Computed values

At the PBE level, Mn substituting for vanadium (Mn$_\text{V}$) in TiVSi$_{4}$ (#38) (1-in-6 replacement) shows a lattice parameter a of 3.574 Å, a b of 3.484 Å, a c of 13.18 Å, a mean dopant–neighbour distance over the 10 closest atoms of 2.575 Å and a lattice volume change on a per-atom basis of -0.349 %.

According to PBE, As substituting for S (AsS) in wurtzite cadmium monosulfide (#186) (-0.8% equibiaxial strain parallel to (0001), As doping level 12.5%) has a lattice parameter a of 4.167 Å, a c of 7.002 Å, a mean dopant–neighbour distance over the 4 closest atoms of 2.618 Å and a lattice volume change on a per-atom basis of 1.726 %.

At the PBE+D3(BJ) level, Pt2S2SeTe (P3m1) shows a lattice parameter a of 3.755 Å and a c of 9.570 Å.

At the PBE level, Al$_{12}$AgAu$_{3}$ (#229) shows an electronic density of states near the Fermi level (within about 0.4 eV) of 0.413 states/eV per atom and a mixing enthalpy with respect to Pm-3m Al$_{3}$Ag and Pm-3m Al$_{3}$Au of 0.834 meV per atom.

According to r2SCAN, the (100) surface of Al5P2As3 (I-4m2) (4.0 Å film) has a mean nearest-neighbour (NN) spacing of 2.331 Å, a slab thickness between the outermost nuclei of 2.959 Å and a shortest interatomic distance d$_{min}$ of 2.279 Å.

According to PBE+D3(BJ), Cu$_{2}$WS$_{2}$Se$_{2}$ (#3) has a hole effective mass (harmonic mean over directions) of 0.802 mₑ, a Voigt–Reuss–Hill shear modulus of 18.67 GPa and an isotropic Young's modulus in the Voigt–Reuss–Hill (VRH) scheme of 46.22 GPa.

At the HSE06 level, a neutral O vacancy (next to 2 Ga, 1 In and 1 Zn) in InGaZnO4 (Imma) (28-atom cell) shows a calculated maximum bandgap in the neighbourhood of the Fermi energy of 2.412 eV and a calculated HOMO-LUMO gap of 2.412 eV. Experimentally, undoped InGaZnO4 (R-3m) has a band gap of 3.27 eV (powder, optical gap).

According to PBEsol, the (001) surface of Hf2Au (I4/mmm) (17.3 Å film) has a work function φ of 4.1 eV.

According to PBE, a (100) slab of InGa$_{4}$As$_{5}$ (#44) (6.2 Å thick film) has a mean nearest-neighbour (NN) spacing of 2.506 Å, a slab thickness between the outermost nuclei of 4.818 Å and a shortest interatomic distance d$_{min}$ of 2.470 Å.

At the RPBE level, a neutral Se-on-Mo antisite (site 4 of 4) in Mo4S5Se3 (P3m1) (36-atom cell) (remark: doubtful) shows a M$_{tot}$ per cell of 0.242 μB and a highest spin moment of any atom of 0.097 μB.

At the PBEsol level, substitutional Mn (MnCu) in fcc copper (1-in-27 replacement) shows a substitutional energy of 0.6 eV.

According to r2SCAN, a neutral vacant C site (VC) (site 5 of 6) in SnSi$_{5}$C$_{6}$ (#8) (24-site supercell) has a mean radial displacement of the defect's first coordination shell (positive outward) of 0.063 Å and a largest host-atom relaxation distance of 0.074 Å.